Compound	Space group	Case	Method	Remark	Result	experimental value
Sc2Ni3	#71	-	r2SCAN meta-GGA	-	calculated band-gap energy 0.00 eV	-
(10-11) BaAgGe surface	#194	-	DFT (PBE)	-	surface energy per unit area 0.62 J/m²	-
NbCu4Al8	I4/mmm	interstitial H	r2SCAN meta-GGA	-	binding energy of a single interstitial H atom -0.76 eV; V(host + one H atom) − V(host) 3.0 Å³; M_tot(host cell + one H atom) − M_tot(host cell) 0.00 μ_B	-
Cs2LiScBr6	R-3m	-	HSE06 hybrid DFT	-	calculated minimum direct energy gap 4.43 eV	-
Ruddlesden-Popper cesium tetrachlorocadmate	-	-	a fit to the RPA's screening (on r2SCAN's bands)	-	screening wave vector 1.24 Å⁻¹	-
LaY	P-6m2	-	DFT (PBE)	-	calculated band-gap energy 0.00 eV	LaY (phase not stated): band gap 0 eV (a metal, no gap)
Si2(CN2)N2	#41	-	r2SCAN meta-GGA	-	calculated band-gap energy 4.92 eV	-
CoSn-type NiIn	-	-	r2SCAN meta-GGA	-	formation energy from the elements -0.22 eV/atom	formation enthalpy -47.3 kJ/mol (at 298 K)
Cl|Ge1Si2Ge2|H at −1% strain with 9×10¹² electrons per cm²	-	-	r2SCAN meta-GGA	-	V_G -0.198 V; t_CET 1.64 nm	-
Sr3Sn4Se7	#5	-	r2SCAN meta-GGA	-	crystal density 5.16 g/cm^3; formation energy with respect to competing phases 39 meV per atom; E_coh 3.82 eV/atom	-
Cu with 0.5% Zr, 30 nm grains and Σ5(310) boundaries	-	-	PBE activation and segregation energies in a Korhonen-type stress, solute and void model	-	base-10 logarithm of the lifetime in hours 6.26	-
La3WO6Cl3	#176	-	r2SCAN meta-GGA	-	calculated band-gap energy 3.60 eV	optical gap 3.84 eV (powder, diffuse reflectance)
TlCaI3	#62	-	HSE06 hybrid DFT	-	calculated minimum direct energy gap 3.88 eV	-
strained W (glide −1%, normal +1%)	-	-	PBE in a virtual crystal	counted from the easy core	hard-core energy E_hard 136 meV per b	-
HgGa2Se2S2	#5	-	HSE06+D3	-	calculated minimum direct energy gap 2.26 eV; crystal density 5.74 g/cm^3	-
orthorhombic perovskite strontium plumbate	-	-	r2SCAN meta-GGA	-	crystal density 7.71 g/cm^3; formation energy with respect to competing phases -23 meV per atom; E_coh 4.56 eV/atom	density 7.79 g/cm³ (orthorhombic distorted perovskite)